Computed values

Compound & Symmetry & Case & experiment & Method & Remark & Result \\
\hline
Ni3AgBi & P-6m2 & - & - & DFT (LDA) & - & E_f 0.42 eV per atom \\
ordered CdS0.8Se0.2 & Imm2 & +2.4% [001] uniaxial strain & - & DFT-PBE & - & computed minimum direct energy gap 1.053 eV \\
CaCdF4 & P4/mmm & ε_biax = -1.6% in the (100) plane & - & PET-OMAD-S+D3(BJ) (machine-learned potential) & - & minimum optical phonon frequency ω_min at the Γ point (imaginary modes negative) 133.8 cm-1 \\
ordered Ge0.125Si0.875 & P-43m & ε_biax = -2.25% in the (001) plane & - & DFT-PBEsol & - & density 2.828 g/cc; avg. NN distance r_NN 2.338 Å; minimum first-shell distance around Ge 2.366 Å; longest Ge bond length in the first coordination shell 2.366 Å; strain perpendicular to the (001) plane 1.768 % \\
WIrO6 & P4/mmm & +2.4% [001] uniaxial strain & - & DFT-PBEsol & - & volume 13.7 Å3/atom \\
Al2BN3 & P63mc & - & - & GLLB-SC & - & m_e* 0.37 m₀ \\
MnRu & Pm-3m & - & - & WC & - & spin polarization around the Fermi energy 63.20 %; largest single-site spin moment (m_max) 2.905 μ_B \\
nickel metavanadate & - & nanosheet, in-plane strain: +0.5%, biaxial & - & DFT-PBEsol & - & VBM depth below vacuum 6.05 eV \\
barium calcium tungstate & I4/m & (110) in-plane biaxial strain of +2.4%, no out-of-plane cell relaxation & - & DFT-PBEsol & doubtful & m_e* 0.84 m₀ \\
TaSiCSn & Pmm2 & - & - & PET-OMat-S (machine-learned potential) & - & E_f 0.54 eV per atom \\
Sc2InGaO6 & Cm & - & - & SevenNet-0+D3(BJ) (machine-learned potential) & - & volume 12.0 Å3/atom \\
C14 ScMn2 & - & - & - & DFT-PBEsol & - & volume 13.3 Å3/atom \\
ordered GaTe0.5Se0.5 & - & nanosheet, in-plane strain: -0.5%, biaxial & - & DFT-PBE & without LO-TO splitting & highest optical phonon frequency at Γ 286 cm-1 \\
NbWMo2S8 & Cm & -1.2% [010] uniaxial strain & - & PBE+D3(BJ) & - & volume 17.2 Å3/atom \\
RuCoIr2Si8 & P2/m & +3% [010] uniaxial strain & - & DFT-PBE & - & volume 14.9 Å3/atom \\
WP & P63/mmc & at 2.5 GPa, started as wurtzite & - & DFT (r2SCAN) & - & average DOS within approximately ±0.2 eV of the Fermi level 0.903 states/eV per atom; average electron speed at the Fermi level 4.322 10⁵ m/s \\
Li2MgZrO4 & I-4m2 & - & - & rigid-ion Morse (force field) & - & minimum optical phonon frequency ω_min at the Γ point (imaginary modes negative) -154.7 cm-1 \\
ordered InSe0.75S0.25 & - & nanosheet & - & PBE+D3(BJ) & doubtful: it includes the strain energy of another functional's geometry & E_f -0.45 eV per atom \\
Cu3Ni3In2Sb2 & Pmm2 & - & - & DFT (LDA) & - & computed band gap 0.00 eV \\
zinc metagermanate & C2/c & +3.6% [001] uniaxial strain & - & DFT-PBEsol & - & computed band gap 2.15 eV \\
ordered In0.5Al0.5N & Pmn21 & - & In0.5Al0.5N (alloy, wurtzite, P63mc): optical gap = 2.56 eV (film, sputtered on sapphire, degenerate n-type 10^20-10^21 cm-3, Burstein-Moss shifted) & DFT-PBE & - & computed minimum direct energy gap 1.114 eV \\
MgCdSe2 & P63mc & on the lattice of MgZnSe2 & - & HSE06@PBE & - & computed minimum direct energy gap 2.416 eV \\
rock salt lithium bromide & Fm-3m & - & volume = 20.81 Å³/atom (diffraction) & DFT (r2SCAN) & - & volume 20.3 Å3/atom \\
boron nitride & P-6m2 & - & BN (cubic, F-43m): Poisson's ratio = 0.12 & r2SCAN+rVV10 & - & stiffness matrix element C33 42.51 GPa; stiffness matrix element C44 7.24 GPa; Poisson's ratio (Voigt–Reuss–Hill average) 0.219 \\